First-principles data

YAg4SnSb2Te8 (space group C2/m) by r2SCAN meta-GGA -> volume per atom 28.5 Å³ per atom
CuSn<sub>4</sub>S<sub>8</sub> (space group F-43m) by r2SCAN meta-GGA -> volume per atom 22.2 Å³ per atom
BaGeN2 (space group Cmce) by r2SCAN meta-GGA -> volume per atom 16.6 Å³ per atom
ZnScInSnO<sub>6</sub> (space group R3) by r2SCAN meta-GGA -> volume per atom 11.8 Å³ per atom
Ce2HfO5 (space group C2/c) by r2SCAN meta-GGA -> volume per atom 14.8 Å³ per atom
AgVMoTeO<sub>8</sub> (space group P2/c) by r2SCAN meta-GGA -> volume per atom 13.6 Å³ per atom
MgAl<sub>2</sub>SnO<sub>6</sub> (space group R3) by r2SCAN meta-GGA -> volume per atom 9.8 Å³ per atom
Fe<sub>7</sub>CoN<sub>2</sub> (space group Fm-3m) by r2SCAN meta-GGA -> volume per atom 10.9 Å³ per atom
CuSbSe (space group Cm) by r2SCAN meta-GGA -> volume per atom 26.2 Å³ per atom
alpha-Sr<sub>2</sub>VO<sub>4</sub> (space group I4/mmm) by r2SCAN meta-GGA -> volume per atom 13.1 Å³ per atom; vs observed: volume = 13.22 Å³/atom (diffraction)
TlLa11Nb4O28 (space group P1) by HSE06 hybrid DFT -> volume per atom 14.9 Å³ per atom
Sr<sub>2</sub>Ca<sub>5</sub>Zn<sub>2</sub>As<sub>2</sub>Se<sub>6</sub> (space group P3m1) by r2SCAN+rVV10 -> volume per atom 25.7 Å³ per atom
NaLi<sub>5</sub>Ga<sub>7</sub>AlSb<sub>2</sub>Te<sub>12</sub> (space group P1) by r2SCAN meta-GGA -> volume per atom 30.0 Å³ per atom
Li3Cu(SO4)2·2H2O (space group P1) by r2SCAN meta-GGA -> volume per atom 10.3 Å³ per atom
Fe<sub>14</sub>Sn<sub>9</sub>Sb (space group Amm2) by r2SCAN meta-GGA -> volume per atom 18.0 Å³ per atom
Ba<sub>2</sub>HgTeO<sub>6</sub> (space group C2/m) by r2SCAN meta-GGA -> volume per atom 15.3 Å³ per atom
Cs<sub>4</sub>TaAsS<sub>3</sub> (space group P1) by HSE06+D3 -> volume per atom 34.8 Å³ per atom
DyCu4Al8 (space group #139) by r2SCAN meta-GGA -> volume per atom 14.9 Å³ per atom
Co3NiBe4 (space group Im-3m) by r2SCAN meta-GGA -> volume per atom 8.5 Å³ per atom
calcite-type SrCO3 (space group R-3c) by r2SCAN+U -> volume per atom 14.4 Å³ per atom; vs observed: SrCO3 (Pnma): volume = 12.95 Å³/atom (diffraction)
K<sub>2</sub>V<sub>3</sub>O<sub>8</sub> (space group P4bm) by r2SCAN+U -> volume per atom 16.0 Å³ per atom
Nd<sub>2</sub>Mn<sub>2</sub>O<sub>7</sub> (space group Fd-3m) by r2SCAN meta-GGA -> volume per atom 11.9 Å³ per atom
Ti<sub>2</sub>SiC (space group P6<sub>3</sub>/mmc) by r2SCAN meta-GGA -> volume per atom 12.9 Å³ per atom
Ni<sub>5</sub>Ga<sub>2</sub>N (space group Cmmm) by r2SCAN meta-GGA -> volume per atom 10.8 Å³ per atom
Hf29RuN40 (space group C2/m) by r2SCAN meta-GGA -> volume per atom 13.0 Å³ per atom
NiCoCrNbO<sub>6</sub> (space group Pna2<sub>1</sub>) by r2SCAN+rVV10 -> volume per atom 10.6 Å³ per atom
beta-NaGaO<sub>2</sub> by r2SCAN meta-GGA -> volume per atom 13.1 Å³ per atom; vs observed: volume = 13.12 Å³/atom (diffraction)
KAl3Si2F18 (space group P-3m1) by r2SCAN meta-GGA -> volume per atom 15.6 Å³ per atom
KLaTeO<sub>5</sub> (space group Pnma) by r2SCAN meta-GGA -> volume per atom 17.5 Å³ per atom
LaYTiO<sub>5</sub> (space group Pnma) by HSE06 hybrid DFT -> volume per atom 14.3 Å³ per atom
Ti<sub>3</sub>Pt<sub>7</sub>Au<sub>4</sub> (space group Cmmm) by r2SCAN meta-GGA -> volume per atom 15.8 Å³ per atom
RhSn<sub>10</sub>Ge<sub>4</sub>AsO<sub>32</sub> (space group Fmmm) by r2SCAN meta-GGA -> volume per atom 11.1 Å³ per atom